First-principles data

We ran HSE06+D3(BJ) on Sn4Se3S3 in P2/m and found that its calculated band gap is 0.00 eV.
When Li4HF3 in Pm-3m is calculated with HSE06 hybrid DFT, the volume is 8.1 Å³ per atom.
We ran HISS on AgCu in Pm-3m (lattice fixed to that of PdCu) and found that its calculated band gap is 0.00 eV.
We ran optPBE-vdW on Al2GeTe in I-42d and found that its hole mass (harmonic mean over directions) is 0.191 m_e, its shear modulus (Hill average) is 28.65 GPa, its Young's modulus (Hill average) is 71.77 GPa, its elastic constant C11 is 74.26 GPa and its elastic constant C12 is 35.49 GPa.
We ran r2SCAN+SOC on Ba2N2Br in C2/c (remark: doubtful: it includes the strain energy of another functional's geometry) and found that its energy of formation is -1.36 eV per atom.
When MgAl2O4 spinel in Fd-3m (under uniaxial strain of +1.6% in the [110] direction, other dimensions fixed) is calculated with mTASK, the calculated band gap is 8.11 eV.
When CoSnF6 in R-3 is calculated with SCAN+rVV10, the largest spin moment on one atom is 2.766 μB.
When TaWV2Ge2 in P4mm is calculated with mBEEF, the calculated band gap is 0.00 eV.
When ZrAl3 in Pm-3m (under an applied pressure of 12 GPa) is calculated with HISS (remark: without LO-TO splitting), the top optical phonon is 389 cm⁻¹.
We ran DFT (PBEsol) on MgLa2Al in Fm-3m and found that its bulk modulus is 44 GPa.
When Sn4O2F2IBr in Cmm2 is calculated with r2SCAN meta-GGA, the density is 5.515 g/cm³, the mean distance to the nearest neighbour is 2.428 Å, the lattice constant a is 5.733 Å, the lattice constant b is 12.70 Å, the lattice constant c is 6.219 Å and the mean distance from Br to its 6 nearest neighbours is 3.324 Å.
We ran r2SCAN meta-GGA on La2GaAl2Ge in P-6m2 (+1% biaxial strain parallel to (0001), zero out-of-plane strain) and found that its calculated band gap is 0.00 eV.
We ran DD-r2SCANH on Nb2O5 in P21/m and found that its calculated band gap is 4.82 eV. Experiment gives Nb2O5 (phase not stated) a band gap of 3.48 eV.
When Mg2Rh4ZnSi in P4/mmm is calculated with AM05, the density of states within about 0.2 eV of the Fermi level is 0.307 states/eV per atom.
When KScO2 in R3m is calculated with RS-DDH, the calculated smallest direct gap is 6.849 eV.
We ran DFT (PBEsol) on GaAl3N4 in C2/m and found that its calculated smallest direct gap is 3.352 eV. Measurements on Al0.75Ga0.25N (alloy, wurtzite, P63mc) find a band gap of 5.25 eV (film, 300 K, deep-UV photoluminescence).